LaBr3 (Cmcm) by SevenNet-l3i5+D3(BJ) (machine-learned potential) => atomic volume 30 Å³ per atom; vs lab value: LaBr3 (P63/m): volume = 30.98 Å³/atom (diffraction)
Ge2N2O (I4/mmm) by DFT-LDA => atomic volume 13 Å³ per atom; vs lab value: Ge2N2O (Cmc21): volume = 13.68 Å³/atom (diffraction)
cubic BAs (F-43m) by AFQMC => atomic volume 14 Å³ per atom; vs lab value: volume = 13.63 Å³/atom (diffraction)
SiO2 (I-4) by MACE-MPA-0+D3(BJ) (machine-learned potential) (remark: doubtful) => atomic volume 16 Å³ per atom; vs lab value: SiO2 (P3221): volume = 12.56 Å³/atom (diffraction)
IrPt5 (P4/mmm) by r²SCAN => atomic volume 15 Å³ per atom
In2B2P3As (R3m) by DFT-LDA => atomic volume 18 Å³ per atom
TiRhCo2 (P4/mmm) by HSE => atomic volume 12 Å³ per atom
Ag2CdSiSe4 (I-42m) by GGA-PBEsol => atomic volume 25 Å³ per atom
ZrNbSb (I4/mmm), ε_biax = +1% in the (100) plane by PET-MAD-S 1.6 (machine-learned potential) => atomic volume 21 Å³ per atom
Hf2Ag (I4/mmm) by GGA-PBEsol => atomic volume 20 Å³ per atom
ordered Hf1.5Zr0.5Ge0.5Si0.5 (C2) by r²SCAN => atomic volume 19 Å³ per atom
InAl4BSb6 (P3m1) by SevenNet-0 (machine-learned potential) => atomic volume 29 Å³ per atom
Cs5H3F2 (C2/m), ε_biax = -2.4% in the (001) plane by r²SCAN => atomic volume 29 Å³ per atom
ordered Ta0.4Nb0.6N (P-6m2) by r²SCAN => atomic volume 11 Å³ per atom
AlCd (P-3m1), superlattice period 2 + 2 by PET-MAD-S 1.6 (machine-learned potential) => atomic volume 19 Å³ per atom
Mn2CoGa (F-43m), ε_biax = +0.8% in the (111) plane by SevenNet-l3i5 (machine-learned potential) => atomic volume 13 Å³ per atom